Calculated properties

## MgRhIr₂AlGe [Pnma]
r²SCAN results
computed band gap: 0.00 eV

## Y₃AsSe₃ [I4₁32]
r²SCAN results
shear modulus: 34 GPa
Young's modulus: 85 GPa

## calcium nickel arsenide (CaNi₄As₂) [P4₂/mnm]
r²SCAN results
net magnetic moment: 0.00 μB per atom

## ZnSiP₂(210) surface [Pna2₁]
r²SCAN results
remark: may be polar
surface energy: 0.92 J/m²

## europium telluride (Eu₄Te₃) [R3̄m]
r²SCAN+rVV10 results
computed band gap: 0.00 eV

## zeta-Nb₂O₅
r²SCAN results
shear modulus: 64 GPa
Young's modulus: 162 GPa
measured: Nb2O5 (P2/m): shear modulus 58.5 GPa (polycrystal, 295 K, sonic resonance); Nb2O5 (phase not stated): Young's modulus 150 GPa (ceramic, 293 K, hot pressed, approximate value)

## vanadium phosphide (VP₂) [I4/mcm]
r²SCAN results
bulk modulus: 141 GPa

## zirconium tin carbide (Zr₇Sn₂C₆) [P3̄m1]
r²SCAN results
bulk modulus: 169 GPa